4H hexagonal Ag, initial space group P63/mmc
functional: EAM (force field)
shear modulus (VRH average): 29.77 GPa
VRH Young's modulus: 81.53 GPa
energy relative to the face-centred cubic (fcc) structure: 0.74 meV per atom
Poisson's ratio (Voigt–Reuss–Hill average): 0.369
vL (polycrystal): 3.711 km s⁻¹
transverse sound velocity vt of the polycrystalline aggregate: 1.689 km s⁻¹
experiment: Ag (Fm-3m): longitudinal speed of sound 3.65 km/s (isotropic), transverse speed of sound 1.66 km/s (polycrystal); Ag (fcc, Fm-3m): shear modulus 29 GPa, Young's modulus 80 GPa (293 K), Poisson's ratio 0.367

orthorhombic Ce4AuZnCu2 in Pmmm
functional: PBE
density: 9.125 g cm⁻³
average nearest-neighbor distance: 2.975 Å
unit-cell edge length a: 4.226 Å
lattice parameter b: 6.353 Å
c lattice constant: 6.439 Å
average of the 12 shortest interatomic distances from the Zn site: 3.162 Å

KCl
functional: PBE0@PBE
calculated bandgap: 7.25 eV
experiment: band gap 8.5 eV (rock-salt, approximate)

hexagonal ScIn2GaO6 in P-6m2
functional: PBEsol
conduction-band effective mass: 0.23 mₑ